Calculated properties

formula, symmetry, case, theory, remark, result, measured
(110)-oriented sphalerite-type CdSe surface, -, 8.8 Å thick, MACE-MPA-0+D3(BJ) (machine-learned potential), -, surface energy 0.44 J/m2, -
alpha-MoB2, P6/mmm, -, LAK, -, density of states within about 0.4 eV of the Fermi level 0.494 states/eV per atom, -
(0001)-oriented beta-Si3N4 surface, P6_3/m, 5.8 Å thick, r2SCAN+D4, -, electron affinity 3.55 eV, Si3N4 (amorphous): electron affinity = 2.1 eV
alpha-SnO, P4/nmm, "ultrathin sheet, 3-layer-thick film", PBE+D3, -, cleavage energy 0.43 J/m2, -
HfZr3Si2N8, Pm, -, DFT (PBE), -, calculated band gap 1.85 eV, -
BeBr2, P3_121, "gold-for-beryllium substitution, 1 out of 9", r2SCAN+D3(BJ), doubtful: it includes the strain energy of another functional's geometry, substitution energy 3.64 eV, -
(110)-oriented IrCo2Ga3 surface, P4/mmm, 6.2 Å thick, PET-OMat-S (machine-learned potential), -, surface energy 1.29 J/m2, -
ordered Cd0.25Zn0.75O, Cm, "neutral cadmium vacancy (site 2 of 2), supercell of 32 atoms", DFT (PBE), -, mean outward shift of the defect site's first shell of neighbours 0.092 Å; largest shift of a host atom 0.162 Å, -
defect chalcopyrite CdIn2Se4, -, -, PET-OMAD-S (machine-learned potential), -, volume 28.2 Å³/atom, -
Y2Ni2Ge, Immm, -, r2SCAN+rVV10, -, density of states within about 0.2 eV of the Fermi level 0.669 states/eV per atom, -
HfZrS2Te2, -, "arsenic-for-sulfur substitution (next to 2 Hf and 1 Zr) in a sheet, 1 out of 12", DFT (PBE), -, lattice constant a 3.814 Å; lattice constant b 6.605 Å; height between the outermost atoms 3.478 Å; mean distance from the doped site to its 3 nearest neighbours 2.623 Å; change in area per atom 0.946 %, -
NbWTe4, Cm, "sheet, 4 layers", PBE+D3(BJ), -, work function 4.91 eV, -
stannite Cu2MnSnS4, I-42m, "Ni substituting for Cu, 1 in 8", DFT (PBEsol), -, density of states within about 0.4 eV of the Fermi level 0.274 states/eV per atom; spin polarisation near the Fermi level 30.78 %; net spin moment of the cell 17.78 μB; largest spin moment on one atom 3.655 μB, -
(010)-oriented ordered In0.25Ga0.75N surface, Cm, 6.5 Å thick, HSE06@PBE, -, calculated band gap 2.33 eV, "In0.25Ga0.75N (alloy, P63mc): band gap = 2.55 eV (film, 105 nm, 295 K, optical transmission)"
Mg2GeSiO6, R3, "neutral magnesium vacancy (site 1 of 2), supercell of 40 atoms", PBE+D3(BJ), -, calculated widest gap near the Fermi level 4.433 eV; calculated gap between filled and empty levels 0.000 eV, -
NiPS3, C2/m, "ultrathin sheet, layer count 1", r2SCAN meta-GGA, not the ground state, largest spin moment on one atom 1.412 μB, -
(010)-oriented BaNCSCl surface, P2_1/m, 11.4 Å thick, DFT (PBEsol), -, ionization potential 5.60 eV, -
Th2N2Se, I4/mmm, "phosphorus-for-selenium substitution, 1 out of 5", DFT (PBEsol), "doubtful: the moment doesn't fit the electron count, so bands are partly filled on this k-mesh", net spin moment of the cell 0.514 μB; largest spin moment on one atom 0.235 μB, -
Ta2O5, Cmmm, "nitrogen-for-oxygen substitution (site 3 of 3), 1 out of 20", DFT-LDA, -, net spin moment of the cell 1.001 μB; largest spin moment on one atom 0.432 μB, -
ordered Sb2Se1.5Te1.5, P-1, "neutral antimony vacancy (site 2 of 2), 30-atom supercell, referenced to the pure elements", PET-MAD-S 1.6+D3(BJ) (machine-learned potential), -, formation energy 1.38 eV, -
(100)-oriented NbWSi4 surface, Cmmm, 9.1 Å thick, DFT (PBEsol), -, work function 4.25 eV, -
ordered W0.5Mo1.5N, Pmm2, "neutral carbon at an interstitial site, 24-atom supercell, referenced to the pure elements", DFT-LDA, -, formation energy 0.72 eV, -
(110)-oriented ZrSSe surface, Imma, 5.3 Å thick, r2SCAN meta-GGA, -, mean distance to the nearest neighbour 2.474 Å; distance between the film's outermost nuclei 3.202 Å; shortest distance between two atoms 2.414 Å, -
fluorite-type PtAl2, Fm-3m, "(110) surface, 8.3 Å film", DFT (PBEsol), -, work function 4.51 eV, -
HfPtS4, P2/m, -, PBE+D3(BJ), -, bulk modulus 42 GPa, -
(110)-oriented bcc Fe surface, -, 13.8 Å thick, DFT (PBE), -, work function 4.59 eV, work function = 5.12 eV ((110) face)
rock-salt ScN, Fm-3m, "neutral fluorine at an interstitial site, in the scandium-rich limit, using a cell of 32 atoms", SevenNet-l3i5 (machine-learned potential), -, formation energy 0.12 eV, -
geikielite (MgTiO3), R-3, "neutral Ti-on-Mg antisite, 40-atom cell", DFT (PBEsol), -, net spin moment of the cell 1.999 μB; largest spin moment on one atom 0.673 μB, -
(11-20)-oriented ordered Mg0.75Zn0.25O surface, P3m1, 8.2 Å thick, r2SCAN+D4, -, electron affinity 2.90 eV, -
RuCo5Ni, Cm, -, SevenNet-l3i5 (machine-learned potential), -, formation energy 0.04 eV/atom, -
(101)-oriented ordered Sr0.5Ba0.5H2 surface, P4/mmm, 7.1 Å thick, DFT (PBE), -, ionization potential 4.21 eV, -
SnSi2C3, P3m1, "neutral carbon-on-silicon antisite (site 2 of 2), 24-atom supercell, referenced to the pure elements", MACE-MPA-0+D3(BJ) (machine-learned potential), -, formation energy 4.73 eV, -